Calculated properties

## K2MgC2O6 in R-3m
MACE-MPA-0 (machine-learned potential) results
mean atomic volume: 12.9 Å³/atom

## UIr2Ge2 in I4/mmm, +2% biaxial strain in the (001) plane
r²SCAN results
remark: not the ground state
mean atomic volume: 18.2 Å³/atom

## Ba2Ag4InSi3 in P-4m2
PET-OMat-S (machine-learned potential) results
mean atomic volume: 23.5 Å³/atom

## SiSn in I-4, +0.8% biaxial strain in the (001) plane
BEEF-vdW results
mean atomic volume: 28.1 Å³/atom

## AlPbSb in P-3m1
PBEsol results
mean atomic volume: 33.2 Å³/atom

## FeSi2 in P6/mmm
r²SCAN results
mean atomic volume: 13.0 Å³/atom
experimental value: FeSi2 (P4/mmm): volume = 12.88 Å³/atom (diffraction)

## FeGaAl in I4mm, at 4 GPa
OFR2 results
mean atomic volume: 12.1 Å³/atom

## C5As4 in R3c
PET-MAD-S 1.6+D3(BJ) (machine-learned potential) results
mean atomic volume: 22.0 Å³/atom